Simulation summary

Within r²SCAN, Cr₂CdGeO₆ (R3) (at the lattice parameters of CdCr₂SnO₆) is found to have a net magnetic moment of 0.60 μB/atom.
ZnPt₄Fe (P4/mmm) (-3% equibiaxial strain in (001)) was studied in HSE, where its theoretical band gap equals 0.00 eV.
NbNa₃S₂Se₂ (Cmm2) was studied in vdW-DF-C09, where its mean electron effective mass equals 2.46 m_e.
2H-copper(I) chromite was studied in HSE, where its net magnetic moment equals 0.75 μB/atom.
C5H5NO3 (Pnma) (at 1 GPa) was studied in SevenNet-0+D3(BJ) (machine-learned potential), where its volume equals 9.0 Å³/atom. When C5H5NO3 (Pnma) at ambient pressure is measured, the volume is 10.29 Å³/atom (293 K, diffraction).
Within GGA-PBEsol, CuUP₂ (P4/nmm) is found to have an elastic constant C13 of 112.0 GPa, an elastic constant C33 of 159.2 GPa, an elastic constant C44 of 75.34 GPa, a largest spin moment on one atom of 1.644 μB, a Poisson's ratio (Hill average) of 0.296 and a longitudinal speed of sound in a polycrystal of 4.825 km/s.
In₃MgCa₃Sr (R3̄m) (ordered R3̄m structure with 25% unlike-atom pairs) was studied in GGA-PBEsol, where its formation energy equals -0.41 eV/atom.
Within vdW-DF3-opt1, Zn₂Ni₄ZrGe (P4/mmm) is found to have a density of states within about 0.2 eV of the Fermi level of 0.585 states/eV per atom.
Al₂TaHf₃C₂ (P3m1) was studied in GGA-PBEsol, where its density of states within about 0.4 eV of the Fermi level equals 0.314 states/eV per atom.
Au₃Ta (Fm3̄m) was studied in RPA@r²SCAN, where its formation energy equals 0.04 eV/atom.
Within r²SCAN+rVV10, MoW₄Ta₅ (P4/mmm) is found to have a density of states within about 0.2 eV of the Fermi level of 0.685 states/eV per atom.
Ga₂CuLiTe₄ (I4̄2m) was studied in r²SCAN (remark: doubtful), where its mean electron effective mass equals 0.18 m_e.
Within MACE-MPA-0 (machine-learned potential), GaIn₃Ir₈Fe₄ (Pm3̄m) is found to have a formation energy of -0.01 eV/atom.
In₂ZnTi₃ (P4/mmm) was studied in GGA-PBEsol, where its density equals 7.046 g/cm³, its mean distance to the nearest neighbour equals 2.823 Å, its lattice constant a equals 2.924 Å, its lattice constant c equals 12.10 Å and its mean distance from the Ti site to its 12 nearest neighbours equals 2.901 Å.
Within MACE-MPA-0 (machine-learned potential), Zn₃Mg₃S₂Se₄ (Cm) is found to have a shear modulus (Hill average) of 20.16 GPa, a Young's modulus (Hill average) of 53.65 GPa, a Poisson's ratio (Hill average) of 0.330, a longitudinal speed of sound in a polycrystal of 4.632 km/s, a transverse speed of sound in a polycrystal of 2.331 km/s and an elastic Debye temperature of 269.0 K.
HfGeSi₂O₈ (P3) was studied in GGA-PBEsol, where its volume equals 18.7 Å³/atom.
Pt3Ni (P4/mmm) (+1.6% uniaxial strain along [001]) was studied in WC, where its density of states within about 0.2 eV of the Fermi level equals 1.511 states/eV per atom, its mean Fermi velocity equals 3.278 10⁵ m/s, its spin polarisation near the Fermi level equals -20.82 % and its largest spin moment on one atom equals 0.745 μB.
C₁₆H₁₅ (P1̄) (at a pressure of 1.5 GPa) was studied in rVV10, where its volume equals 7.9 Å³/atom.
MoMgBa₂O₆ (P4/mmm) (ordered P4/mmm structure with 67% unlike-atom pairs) was studied in GGA-PBEsol, where its volume equals 13.2 Å³/atom.
AlAu₆ (R3̄) (at a pressure of 5 GPa) was studied in r²SCAN, where its lattice constant a equals 11.83 Å, its lattice constant c equals 2.903 Å, its density equals 17.11 g/cm³ and its mean distance to the nearest neighbour equals 2.609 Å.
Within DFT-LDA, In₄LiY₅ (P4/mmm) (at a pressure of 2 GPa) is found to have a theoretical band gap of 0.00 eV.
Within SCAN+rVV10, GaZnAgIr (F4̄3m) is found to have a formation energy of -0.13 eV/atom.
C₆H₄ClNO (P2₁) (-1% equibiaxial strain in (100)) was studied in rVV10, where its volume equals 11.3 Å³/atom.
Ga₅H₉ (I4mm) was studied in rev-vdW-DF2, where its density equals 2.584 g/cm³, its mean distance to the nearest neighbour equals 1.608 Å and its mean distance from the Ga site to its first shell of neighbours equals 1.540 Å.